Simulation summary

Task: estimate the rev-vdW-DF2 result for an isolated sheet of CuAlSe$_{2}$ in Amm2, no. 38 (N = 3 layers).
Answer: workfunction 4.68 eV

Task: estimate the PBEsol result for the (101) surface of CoNiSi4 in P4/mmm (12.3 Å film).
Answer: workfunction 4.94 eV

Q: What does PBEsol give for a MnCo$_{3}$(111) slab in Pm$\bar{3}$m, no. 221 (3.9 Å thick layer) (remark: doubtful)?
A: The workfunction is 5.31 eV.

Q: What does r2SCAN give for a NbVO$_{4}$(110) slab in I4$_{1}$md, no. 109 (9.4 Å thick layer)?
A: The workfunction is 5.75 eV.

Q: What does rVV10 give for an isolated sheet of YBr in P$\bar{3}$m1, no. 164 (number of layers: 1)?
A: The workfunction is 4.75 eV.

Q: What does r2SCAN give for a Mo$_{3}$B$_{2}$(100) slab in P4/mbm, no. 127 (12.1 Å thick layer)?
A: The workfunction is 4.47 eV.

Task: estimate the r2SCAN+rVV10 result for an isolated sheet of In$_{2}$Te$_{3}$ in R$\bar{3}$m, no. 166 (number of layers: 1).
Answer: workfunction 5.61 eV

Q: What does r2SCAN give for the (110) surface of Ti2SiGe in P2/m (4.5 Å film)?
A: The workfunction is 4.61 eV.

Task: estimate the r2SCAN+rVV10 result for the (100) surface of TiW2 in Fmmm (9.5 Å film).
Answer: workfunction 4.20 eV

Q: What does PBE give for the (10-10) surface of W2AlN in P63/mmc (4.9 Å film)?
A: The workfunction is 4.46 eV.

Q: What does PBEsol give for the (001) surface of WAl12 in Im-3 (3.8 Å film)?
A: The workfunction is 3.99 eV.

Task: estimate the r2SCAN result for a C49 TiSi$_{2}$(001) slab (7.1 Å thick layer).
Answer: workfunction 4.49 eV
When TiSi2 (Fddd) is measured, the work function is 4.53 eV (photoemission in ultrahigh vacuum).

Task: estimate the PBE+D3(BJ) result for an isolated sheet of NiSe in P4/nmm, no. 129 (N = 4 layers).
Answer: workfunction 4.85 eV

Task: estimate the PBE result for a PbSiGe$_{2}$(11$\bar{2}$0) slab in R3m, no. 160 (6.3 Å thick layer).
Answer: workfunction 4.19 eV

Q: What does PBE give for a B2 TaMo(110) slab (9.0 Å thick layer)?
A: The workfunction is 4.62 eV.

Q: What does PBE give for a (001) film of NiSi (about 8 Å thick, with Al for the outermost Si)?
A: The workfunction is 4.01 eV.